YZrSb in P4/nmm by r²SCAN => formation enthalpy -1.0 eV/atom
VFeO3 in R3c, no. 161 by GGA-PBEsol (remark: doubtful) => formation enthalpy -1.9 eV/atom
TeBiI in P3m1, no. 156 by r2SCAN+rVV10 => formation enthalpy -0.5 eV/atom [experimental value: formation enthalpy = -82.58 kJ/mol, or -0.2853 eV/atom (298 K, EMF data of Aliev and Babanly 2008)]
Mo2NbSi2 in P4/mbm, no. 127 by LDA => formation enthalpy -0.4 eV/atom
CsRbGeF4Br2 in I-4m2 by r²SCAN => formation enthalpy -2.4 eV/atom
Nb2Cu3 in Immm, no. 71 by r2SCAN+SOC => formation enthalpy 0.1 eV/atom
CrCo3 in Pm-3m, no. 221 by RPA@PBEsol (remark: doubtful: it includes the strain energy of another functional's geometry) => formation enthalpy 0.1 eV/atom
6H-zinc sulphide in P6_3mc, no. 186 by HSE (remark: doubtful: it includes the strain energy of another functional's geometry) => formation enthalpy -1.0 eV/atom [experimental value: ZnS (sphalerite, F-43m): formation enthalpy = -205.98 kJ/mol, or -1.0674 eV/atom (298.15 K)]
Y2HfNiCu2Al3 in Amm2, no. 38 by HSE => formation enthalpy -0.5 eV/atom
K2LaAgI6 in P-3m1, no. 164 by r²SCAN => formation enthalpy -1.5 eV/atom
CaPdAgSi2 in I-4m2, no. 119 by MS2 (remark: doubtful: it includes the strain energy of another functional's geometry) => formation enthalpy -0.4 eV/atom
SnMoS4 in Amm2, no. 38 by r2SCAN+rVV10 (remark: doubtful: it includes the strain energy of another functional's geometry) => formation enthalpy -0.5 eV/atom
Nb5Pt in C2/m by r2SCAN+SOC => formation enthalpy -0.3 eV/atom
NaAgHgSiSeTe3 in P1, no. 1 by GGA-PBEsol => formation enthalpy -0.3 eV/atom
TiMoSi in Ima2, no. 46 by r2SCAN+D3(BJ)+SOC => formation enthalpy -0.6 eV/atom
Rb2TlTaSe4 in I-42m, no. 121 by MACE-MPA-0 (machine-learned potential) => formation enthalpy -1.0 eV/atom
ZrTiNi6 in Cmmm by AM05 (remark: doubtful: it includes the strain energy of another functional's geometry) => formation enthalpy -0.4 eV/atom
ZnGa2Se4 in P-42m by GGA-PBEsol => formation enthalpy -0.6 eV/atom
TiNiCu in I4mm by GGA-PBEsol => formation enthalpy -0.3 eV/atom
L12 AlCu3 by rVV10 => formation enthalpy -0.2 eV/atom [experimental value: AlCu3 (phase not stated): formation enthalpy = -16.8 kcal/mol (298 K)]
Pt2Ag5 in C2/m, no. 12 by GGA-PBEsol => formation enthalpy 0.0 eV/atom
ScInPbI6 in P312 by HSE => formation enthalpy -1.1 eV/atom
TiAuAl2 in P4/mmm, no. 123 by vdW-DF3-opt1 => formation enthalpy -0.5 eV/atom
LiPtAl2 in Fm-3m, no. 225 by PET-OMAD-S (machine-learned potential) => formation enthalpy -0.8 eV/atom
HfZr5As8 in I-4 by GGA-PBEsol => formation enthalpy -1.0 eV/atom
ordered Ba2LaAl0.5In0.5O in I4/mmm, no. 139 by MACE-MPA-0 (machine-learned potential) => formation enthalpy -1.2 eV/atom
Sn5Se4Te in I4/mmm by r²SCAN => formation enthalpy -0.4 eV/atom
TlAlS2 in I-4m2, no. 119 by r²SCAN => formation enthalpy -1.0 eV/atom
ordered Mo2CSi0.5Ge0.5 in P-6m2, no. 187 by HSE => formation enthalpy -0.1 eV/atom
Ti2NiAu in P4mm, no. 99 by SCAN (remark: doubtful: it includes the strain energy of another functional's geometry) => formation enthalpy -0.5 eV/atom
Sc4InGaN6 in P2/m, no. 10 by HSE => formation enthalpy -1.3 eV/atom
Ca2OTe in I-42d by r²SCAN => formation enthalpy -2.4 eV/atom